First-principles data

Within DD-RSH-CAM with spin-orbit coupling, SiSe$_2$ (silicon(IV) selenide) (P2$_1$/c) is found to have a calculated DD-RSH-CAM minimum direct gap minus fundamental gap of 0.19 eV.

Within HSE, Ca2CuAlO4 (P4/mmm) is found to have a calculated smallest direct gap of 3.35 eV.

Within r²SCAN, Cu$_2$KO$_2$ (I4$_1$/amd) is found to have a net magnetization of 0.20 Bohr magnetons per atom.

Within r²SCAN, Al$_8$Ir$_2$Ni$_7$Si$_2$ (R-3m) is found to have a volume of 12.5 A^3/atom.

Within LDA, TaPd2Pt (I4/mmm) is found to have a net magnetization of 0.00 Bohr magnetons per atom.

Within r2SCAN0, BeMg$_{15}$O$_{16}$ (F-43m) is found to have a calculated density of 3.59 g/cm³ and an energy relative to the most stable decomposition products of 718 meV per atom.

BaSrSF2 (I4mm) was studied in r2SCAN+U ΔSCF, scaled to measurement, where its estimated lowest 4f→5d absorption energy of Ce³⁺ equals 3.07 eV.

Within PBE0, Al24Ge5TcO48 (P2/m) is found to have a volume of 9.9 A^3/atom.

Within r2SCAN0, In$_7$Sc$_7$LaTlF$_{48}$ (R3) is found to have a net magnetization of 0.00 Bohr magnetons per atom.

NiS (P42/m) was studied in r²SCAN, where its net magnetization equals 0.00 Bohr magnetons per atom.

Within GGA-PBEsol, rhombohedral lanthanum aluminium oxide (R-3c) (face: (0 1 2)) is found to have an area-averaged γ of the equilibrium crystal shape (ECS) of 1.46 J m-2, a largest {hkl} Wulff area fraction of 34 %, an equilibrium morphology flatness of 1, an elongation of the Wulff shape of 1, an equilibrium crystal shape (ECS) sphericity Ψ of 0.95 and a formation energy of a 5 nm nanoparticle of -3.275 eV per atom.

Within r2SCAN+rVV10, rocksalt magnesium telluride (elements: metals) (remark: another defect is cheaper) is found to have an energy cost of the most favourable interchange of two atoms of different species of 7.44 eV.

Interstitial He in SrNi7Al8 (R3m) was studied in r²SCAN, where its net cell magnetic moment change ΔM for one added He atom equals 0.00 μ_B.

Within r2SCAN+rVV10, TlHg$_2$Ca$_4$KC$_{16}$ (C2/m) is found to have a net magnetization of 0.00 Bohr magnetons per atom.

The (100) surface of TaCaO$_3$ (Pnma) was studied in r²SCAN, where its surface energy σ equals 1.19 J m-2.

Cu8P2S5 (Pmn21) was studied in r²SCAN, where its calculated density equals 5.27 g/cm³, its energy relative to the most stable decomposition products equals 71 meV per atom and its cohesive energy (E$_{coh}$) equals 3.71 eV per atom.

Within r2SCAN+rVV10, the (001) surface of BeHg$_3$Se$_4$ (I-42m) is found to have a surface energy σ of 0.34 J m-2.

Within r²SCAN, Ga$_6$CdHg$_2$Pd$_2$Ir$_4$Ru (Pmm2) is found to have a ΔE$_f$ of -0.40 eV per atom.

ZrSiSe (zirconium silicon selenide) (I4/mmm) was studied in r2SCAN+rVV10, where its volume equals 19.3 A^3/atom. Measurements on ZrSiSe (P4/nmm) find a volume of 18.30 Å³/atom (diffraction).

The (0001) surface of Cu$_{21}$IrRh$_6$Mg$_{14}$ (R-3) was studied in r²SCAN (remark: on the Mg side of (0001), next to Ir), where its dissociative adsorption barrier of gas-phase CH$_4$ (r2SCAN) equals 0.40 eV, its E$_a$(CH$_4$* dissociation, r2SCAN) equals 0.51 eV and its transition-state (TS) energy for CH$_4$ splitting at the r2SCAN level equals 0.40 eV.

Within r²SCAN, the (121) surface of Mg5Sc2O8 (Immm) is found to have a surface energy σ of 1.32 J m-2.

Within GGA-PBEsol, LiRhSn (Cmcm) is found to have a ΔE$_f$ of -0.47 eV per atom.

Within r²SCAN, KSbO3-type Ir$_3$Bi$_3$O$_{11}$ (remark: the magnetic order is undecided) is found to have a largest atomic magnetic moment of 0.28 μ_B, a magnetization of 0.00 T, a magnitude of the spin polarisation P at the Fermi energy of 0.00 % and a magnetic energy difference ΔE = E$_{other}$ − E$_{FM}$ (lowest-energy other order) of -10 meV per magnetic atom.

SnMo$_2$B$_2$ (I-4m2) was studied in r²SCAN, where its net magnetization equals 0.00 Bohr magnetons per atom.